Computed values

[PBEsol+D3] Cd2Hg3ZnTe6 in P3m1, P3m1 order with 10% unlike pairs (remark: doubtful: it includes the strain energy of another functional's geometry): formation energy per atom = -0.2 eV atom⁻¹
[PBEsol] tetragonal Pb2CaTa3O9 in No. 123, ε_biax = +1% in the (001) plane: a = 4.063 Å, c = 12.01 Å, ρ_calc = 9.557 g cm⁻³, mean nearest-neighbour (NN) spacing = 2.169 Å, shortest O–neighbor distance in the first coordination shell = 1.964 Å, distance from oxygen to the furthest atom in its first coordination sphere = 2.034 Å
[HSE06@PBE] sodalite-type Cd4Al6O12S: theoretical minimum direct energy gap = 4.324 eV
[PBEsol] YTaO4 in Pmn21: cell volume per atom = 22 Å³ per atom; vs experiment: YTaO4 (P2/c): volume = 12.25 Å³/atom (diffraction)
[SevenNet-l3i5 (machine-learned potential)] orthorhombic Ba2ZrTiO6 in No. 25: formation energy per atom = -3.2 eV atom⁻¹
[rev-vdW-DF2] MgSn5O6 in P4mm, +1.5% biaxial strain in the (001) plane: a = 3.923 Å, c = 14.16 Å, ρ_calc = 5.439 g cm⁻³, mean nearest-neighbour (NN) spacing = 2.195 Å, shortest O–neighbor distance in the first coordination shell = 2.000 Å, distance from oxygen to the furthest atom in its first coordination sphere = 2.280 Å
[r2SCAN] monoclinic TaNbW2O8 in No. 6, +3% strain along [001], no Poisson relaxation: mean nearest-neighbour (NN) spacing = 2.009 Å, shortest Nb–neighbor distance in the first coordination shell = 2.048 Å, distance from niobium to the furthest atom in its first coordination sphere = 2.095 Å
[PBEsol] hexagonal Lu2O3: ρ_calc = 10.51 g cm⁻³, mean nearest-neighbour (NN) spacing = 2.215 Å, a = 3.563 Å, c = 5.718 Å, ⟨d_NN⟩ (Lu site, 7-fold coordination) = 2.315 Å; vs experiment: Lu2O3 (phase not stated): density = 9.42 g/cm³ (cubic)
[r2SCAN+rVV10] hexagonal AlBN2 in No. 187: theoretical minimum direct energy gap = 3.589 eV
[PBEsol] WN in P63/mmc, -3% biaxial strain in the (0001) plane: lattice strain Δd/d_0 of the (0001) planes = 1.785 %
[rSCAN] ordered W0.5Mo0.5Se2, sheet, +2% in-plane biaxial strain: conduction band minimum below the vacuum level = 4.2 eV
[PBEsol] PtTe2, sheet: a = 3.962 Å, mean nearest-neighbour (NN) spacing = 2.669 Å, geometric thickness (center to center of the outermost atoms) = 2.751 Å
[PET-OMat-S (machine-learned potential)] orthorhombic Hg2MgTe3 in No. 44: cell volume per atom = 36 Å³ per atom
[SevenNet-l3i5 (machine-learned potential)] cubic Rb2KCrF6 in No. 225, with the lattice vectors of Rb2AgCrF6: G_VRH = 17.98 GPa, Hill-averaged Young's modulus = 48.02 GPa, C11 = 103.9 GPa, C12 = 21.13 GPa, C44 = 9.48 GPa
[LDA] orthorhombic SiC in No. 44: cell volume per atom = 12 Å³ per atom; vs experiment: SiC (27-layer polytype, R3m): volume = 10.34 Å³/atom (diffraction)
[r2SCAN] tetragonal MoCoCuAl6 in No. 107: theoretical VBM–CBM gap = 0.0 eV